We ran r2SCAN+rVV10 on Be2TiN2 (P-3m1) and found that its volume per atom is 7.6 Å^3/atom.

When Y2CI2 (R-3m, No. 166) is calculated with r2SCAN+rVV10, the volume per atom is 26.9 Å^3/atom.

When KBaAs (F-43m) is calculated with r2SCAN+rVV10, the volume per atom is 38.9 Å^3/atom.

We ran r2SCAN+rVV10 on Rb2HfSe3 (C2/m, No. 12) and found that its volume per atom is 36.5 Å^3/atom.

We ran r2SCAN+rVV10 on InGeF6 (R-3) and found that its volume per atom is 13.6 Å^3/atom.

When RbKTeSe2 (Cmc2_1, No. 36) is calculated with DFT (r2SCAN), the volume per atom is 34.1 Å^3/atom.

When LiLu2CuTe4 (P-1, No. 2) is calculated with r2SCAN+rVV10, the volume per atom is 27.6 Å^3/atom.

We ran DFT-LDA on calcium titanium trioxide (Pnma, No. 62) and found that its volume per atom is 10.7 Å^3/atom. Experiment gives CaTiO3 (Pnma) a volume of 11.18 Å³/atom (diffraction).